Calculated properties

| Formula | Symmetry | System | Functional | Result | lab value |
|---|---|---|---|---|---|
| MgAu2Ga | Fm-3m, cubic | - | DFT-LDA | DOS within ~0.2 eV of EF 0.299 states/eV per atom; average Fermi velocity 10.47 10⁵ m/s | - |
| Mg3WN4 | C2/m | +1% biaxial strain in the (001) plane | DFT (PBEsol) | hole conductivity effective mass (directional harmonic mean) 0.748 mₑ; E_strain 0.973 meV per atom; mean biaxial stress (tension positive) 1.366 GPa | - |
| WSSe | Pm, monoclinic | - | DFT-LDA | calculated smallest direct gap 1.206 eV | WSSe (alloy, P63/mmc): optical gap = 1.77 eV (1 layer, micro-photoluminescence peak) |
| SrTiO3 | I4/m, tetragonal | biaxially strained by +2% in the (001) plane, cell otherwise fixed | DFT (PBEsol) | calculated band gap 3.04 eV | unstrained SrTiO3 (Pm-3m): band gap = 3.2 eV (298 K) |